Computed values

ordered Si₀.₅Ge₂.₅N₄ in Cc, under biaxial strain of -1.6% in the (001) plane | DFT (PBEsol) | atomic volume: 11.8 Å3/atom
SrFeO₂ in P4/mmm, antiferromagnetic order between adjacent (001) planes | WC | average DOS within approximately ±0.4 eV of the Fermi level: 0.544 states/eV per atom | largest single-site spin moment (m_max): 2.760 μB | total energy with respect to the ferromagnetically initialised solution: 132.5 meV per Fe atom [observed: SrFeO2 (P4/mmm): ordered moment = 3.6 μB (for Fe, at 10 K, by neutron diffraction, on a powder)]
3R-tungsten disulfide in R3m, uniaxially strained by -0.8% along [112̄0] | optB88-vdW | atomic volume: 18.3 Å3/atom [observed: unstrained WS2 (R3m): volume = 17.74 Å³/atom (diffraction)]
NaInS2 in Pna21 | DFT (PBEsol) | bulk modulus B0: 32 GPa
K₂AgFeF₆ in Fm3̄m | DFT-LDA | magnetization M: 0.49 μ_B/atom
trigonal platinum dibismuthide in P31m, under biaxial strain of -4.5% in the (0001) plane | DFT-LDA (remark: doubtful) | average DOS within approximately ±0.2 eV of the Fermi level: 0.330 states/eV per atom | strain energy: 40.78 meV per atom
CdSnO₂ in P4/nmm | DFT (r2SCAN) | unit-cell edge length a: 4.116 Å | lattice constant c: 9.404 Å | density: 5.485 g cm⁻³ | mean nearest-neighbour (NN) spacing: 2.242 Å | min. Sn–1NN distance: 2.298 Å | longest Sn–X distance (X = first-shell neighbor): 2.298 Å
InGa₂PAs₂ in P3m1 | DFT (r2SCAN) | shear modulus (VRH average): 40.92 GPa | VRH Young's modulus: 102.6 GPa | C11: 127.7 GPa | C12: 40.75 GPa | C13: 34.98 GPa
TiSeTe, two-dimensional (2D) nanosheet | hybrid DFT (HSE06) (remark: doubtful) | ionization potential: 5.74 eV
KTi₂CP in P4mm, under biaxial strain of -2.25% in the (110) plane | DFT (PBE) | calculated band gap Eg: 0.00 eV
ordered Mg₀.₅Hg₀.₅S in R3m, under biaxial strain of -1.5% in the (0001) plane | HSE06@PBE | calculated band gap Eg: 1.72 eV
TaC in F-43m | DFT (PBEsol) | average DOS within approximately ±0.2 eV of the Fermi level: 0.359 states/eV per atom | Fermi-surface average of vF: 6.961 10⁵ m/s
ZnSnO₃ (zinc metastannate) in Pnma | DFT (PBEsol) | density: 6.975 g cm⁻³ | mean nearest-neighbour (NN) spacing: 2.014 Å | unit-cell edge length a: 5.320 Å | unit-cell parameter b: 7.826 Å | lattice constant c: 5.308 Å | minimum distance from Sn to any other atom: 2.038 Å
cubic perovskite potassium manganese fluoride, under biaxial strain of -1% in the (001) plane | DFT (PBEsol) | magnetization M: 0.00 μ_B/atom
Hf2TiSnO8 in P-42m | revTPSS (remark: doubtful) | hole conductivity effective mass (directional harmonic mean): 2.027 m₀
Ba₂ZrTiO₆ in P4/mmm, P4/mmm before relaxation | DFT-LDA (remark: doubtful: it includes the strain energy of another functional's geometry) | formation energy per atom: -3.55 eV/atom
CdZnC₄N₄S₄ in I4̄ | DFT (PBEsol) | calculated Eg^dir: 3.696 eV
Ta3W3C4 in P3m1 | MACE-MPA-0 (machine-learned potential) (remark: without LO-TO splitting) | highest Γ-point phonon frequency: 632 cm⁻¹
Sr₂TiPbO₆ in Fm3̄m | SevenNet-l3i5 (machine-learned potential) | atomic volume: 13.9 Å3/atom
Co₂CrGa Heusler alloy | AM05 | calculated band gap Eg: 0.00 eV
AgBiO₂ in P4mm | MACE-MPA-0 (machine-learned potential) (remark: doubtful: it relaxed to a cell whose proportions differ from the given one's by over 8%) | wavenumber of the lowest-lying optical phonon at the Brillouin zone centre (negative if imaginary): 82.95 cm⁻¹
AgPb in Pm3̄m | EAM (force field) | shear modulus (VRH average): 10.60 GPa | VRH Young's modulus: 30.21 GPa | C11: 69.56 GPa | C12: 66.03 GPa | C44: 27.45 GPa | Poisson's ratio from the Hill-averaged bulk and shear moduli: 0.425
MoTe₄Br in P1̄, at a pressure of 2 GPa | PBE+D3(BJ) | atomic volume: 27.2 Å3/atom
Cd₆Se₅Te in Cm | DFT-LDA | formation energy per atom: -0.50 eV/atom